Calculated properties

We ran optB88-vdW on rock-salt HfN (No. 225) (remark: without LO-TO splitting) and found that its highest Γ-point phonon frequency is 494 cm^-1.
When Co4Ag (C2) is calculated with GGA-PBEsol, the volume is 11.8 Å3/atom.
When a sheet of MoSeTe (+4.8% biaxial strain in its plane) is calculated with HSEsol (remark: doubtful), the conduction band minimum below the vacuum level is 4.72 eV.
When SiO2 (No. 5) is calculated with GGA-PBE, the electron effective mass is 0.58 m₀. When SiO2 (amorphous) is measured, the electron mass is 0.5 m_e (film, tunnelling effective mass, thermally grown thin oxide, Fowler-Nordheim tunnelling).
When MoWTe4 (P-6m2) is calculated with LDA, the E_f is -0.20 eV per atom.
When As2P5I3 (No. 8) is calculated with PBE+D3(BJ) (remark: doubtful), the D(E) averaged from about 0.2 eV below to about 0.2 eV above EF is 0.270 states/eV per atom.
When AlBi2FeO6 (No. 146) is calculated with PET-OMat-S (machine-learned potential), the volume is 12.1 Å3/atom.
We ran PET-MAD-S 1.6 (machine-learned potential) on Pb3HfTi2O9 (No. 65) and found that its volume is 12.9 Å3/atom.
When LuAu2In (No. 225) is calculated with GGA-PBE, the lowest optical-branch frequency at the BZ center (negative for an imaginary mode) is 68.86 cm^-1.
We ran PET-OMat-S (machine-learned potential) on NiCu2AuSn2 (I4mm) and found that its bulk modulus K is 101 GPa.
When InHF2 (No. 123) is calculated with r²SCAN (remark: doubtful: it includes the strain energy of another functional's geometry), the E_f is -1.76 eV per atom.
We ran GGA-PBE on SrRuO3 (No. 140) (uniaxial strain ε = +3% along [001]) and found that its cell parameter a is 5.513 Å, its lattice constant c is 8.274 Å, its crystal density is 6.252 g/cm³, its mean nearest-neighbour distance is 2.124 Å, its min. O–1NN distance is 1.990 Å and its longest center-to-vertex distance in the O coordination polyhedron is 2.068 Å. When unstrained SrRuO3 (orthorhombic, Pnma) is measured, the density is 6.484 g/cm³.
We ran SCAN on TaWB4 (No. 187) and found that its D(E) averaged from about 0.4 eV below to about 0.4 eV above EF is 0.219 states/eV per atom.
We ran GGA-PBE on MoNbN2 (No. 187) and found that its E_f is -0.61 eV per atom.
When MgGeN2 (No. 156) is calculated with r²SCAN (remark: doubtful), the direction-averaged hole mass mh (harmonic mean) is 0.633 m₀.
When greenockite (CdS) (under biaxial strain of -1.2% in the (11-20) plane) is calculated with Stillinger-Weber (force field), the energy difference ΔE with respect to the unstrained lattice is 3.024 meV/atom and the ⟨σ∥⟩ (tension positive) is -1.650 GPa.
When Pt2SSe3 (P3m1) is calculated with GGA-PBE (remark: doubtful), the D(E) averaged from about 0.2 eV below to about 0.2 eV above EF is 0.209 states/eV per atom.
We ran GGA-PBE on bcc Fe (Im-3m) and found that its volume is 11.4 Å3/atom. Experiment gives it a volume of 11.77 Å³/atom (300 K, diffraction).
We ran GGA-PBEsol on BaSrHfTiO6 (No. 47) and found that its theoretical min. direct gap is 2.443 eV.
We ran GGA-PBE on Pd2CuSn (No. 187) (keeping the Au2CuSn lattice) and found that its D(E) averaged from about 0.2 eV below to about 0.2 eV above EF is 0.555 states/eV per atom and its average Fermi velocity is 5.387 10⁵ m/s.
When Sn2SbVO6 (No. 25) is calculated with revPBE, the D(E) averaged from about 0.2 eV below to about 0.2 eV above EF is 0.228 states/eV per atom, the spin polarization P close to the Fermi level is 55.71 % and the maximum local spin moment is 0.774 Bohr magnetons.
When TiCrWN3 (No. 156) (under 6 GPa) is calculated with GGA-PBEsol, the net spin moment is 0.31 μB per atom.
We ran GGA-PBE on AuAg2Sn (No. 156) and found that its lowest optical-branch frequency at the BZ center (negative for an imaginary mode) is 31.80 cm^-1.
When TaSnSe4 (No. 10) is calculated with r2SCAN+D3(BJ), the theoretical band gap Eg is 0.00 eV.